Computed values

At the PET-OMat-S (machine-learned potential) level, ScGaGeTe (P2_1/m, no. 11) (m/n superlattice, m = 2, n = 2) shows a volume of 24.7 Å³ per atom. According to DFT (PBEsol), Mg2Cd4AlGa (C2/m, no. 12) (m/n superlattice, m = 2, n = 2) has a volume of 20.1 Å³ per atom. At the DFT (r2SCAN) level, CsBaSb (P6_3/mmc, no. 194) shows a volume of 42.5 Å³ per atom. According to hybrid DFT (HSE06), AgAuAl2S4 (P3m1, no. 156) (m/n superlattice, m = 2, n = 2) has a volume of 18.3 Å³ per atom. According to DFT (PBEsol), SrLiIn2Sn (I4mm, no. 107) has a volume of 25.8 Å³ per atom. According to hybrid DFT (HSE06), TiNiGe (Pnma, no. 62) has a volume of 13.6 Å³ per atom. At the DFT (r2SCAN) level, HfZrCu2Ga2 (P-6m2, no. 187) (m/n superlattice, m = 2, n = 2) shows a volume of 16.2 Å³ per atom. At the DFT (PBEsol) level, ScInAl2Sb4 (P3m1, no. 156) (m/n superlattice, m = 1, n = 1) shows a volume of 28.2 Å³ per atom. According to PET-OMat-S (machine-learned potential), CoRu2Sb (P4/mmm, no. 123) (remark: not the ground state) has a volume of 14.8 Å³ per atom. According to DFT (PBEsol), Pt2Mo-type MoNi2 has a volume of 11.9 Å³ per atom. According to PET-OMat-S (machine-learned potential), Ca2Cu2AsSb (Pmma, no. 51) has a volume of 21.9 Å³ per atom. At the DFT (r2SCAN) level, Ta5VAu2 (P-4m2, no. 115) shows a volume of 17.3 Å³ per atom. According to r2SCAN+D3(BJ), ZrTiSe2S2 (P21/m) (2 + 2 superlattice) has a volume of 22.4 Å³ per atom. At the hybrid DFT (HSE06) level, Ba2CuZn4Ge3 (P-4m2) shows a volume of 21.5 Å³ per atom. At the r2SCAN-L level, InSn (P4/mmm) (1 + 1 superlattice) shows a volume of 27.3 Å³ per atom. At the DFT (PBEsol) level, V2Pd (P4/nmm, no. 129) shows a volume of 13.5 Å³ per atom. According to DFT (PBEsol), tetragonal silicon(IV) sulfide (I-42d, no. 122) has a volume of 21.7 Å³ per atom. Experiment gives SiS2 (I-42d) a volume of 21.34 Å³/atom (diffraction). According to DFT (r2SCAN), MnFeNi4Si2 (P4/mmm, no. 123) (remark: doubtful) has a volume of 11.2 Å³ per atom. At the DFT (PBEsol) level, YInN (P3m1, no. 156) (m/n superlattice, m = 2, n = 2) shows a volume of 17.9 Å³ per atom. At the DFT (PBEsol) level, CuAl2Ru2 (P4/m, no. 83) (m/n superlattice, m = 1, n = 1) shows a volume of 13.1 Å³ per atom. At the rSCAN level, B1 magnesium selenide shows a volume of 20.3 Å³ per atom. At the hybrid DFT (HSE06) level, Ti4NiPt (P4/nmm, no. 129) (m/n superlattice, m = 2, n = 2) shows a volume of 15.1 Å³ per atom. According to DFT (r2SCAN), Co2ZrSiGe (Cmmm) (1 + 1 superlattice) has a volume of 13.8 Å³ per atom. According to MACE-MPA-0 (machine-learned potential), NbMo2Ru3 (P-6m2, no. 187) has a volume of 15.2 Å³ per atom. At the DFT (PBEsol) level, La2Ir3NiAs2P2 (P2, no. 3) (m/n superlattice, m = 2, n = 2) shows a volume of 17.3 Å³ per atom. At the MACE-MPA-0 (machine-learned potential) level, Pd2B (Pnnm) shows a volume of 13.1 Å³ per atom. As measured, it has a volume of 12.47 Å³/atom (diffraction). According to hybrid DFT (HSE06), VMoGe4 (Cmmm, no. 65) (m/n superlattice, m = 1, n = 1) has a volume of 14.6 Å³ per atom. According to DFT (r2SCAN), Rb2Pt3Se2S2 (Fmm2, no. 42) (m/n superlattice, m = 1, n = 1) has a volume of 26.6 Å³ per atom. According to OFR2, MgTaPtAu (P4mm, no. 99) (m/n superlattice, m = 3, n = 3) has a volume of 16.3 Å³ per atom. According to DFT (r2SCAN), Mg2C3 (C2/m) has a volume of 10.8 Å³ per atom. According to DFT (PBEsol), CuNiO2 (P-4m2) (2 + 2 superlattice) has a volume of 10.1 Å³ per atom. According to HSEsol, TiW2N (P4/nmm, no. 129) has a volume of 12.6 Å³ per atom.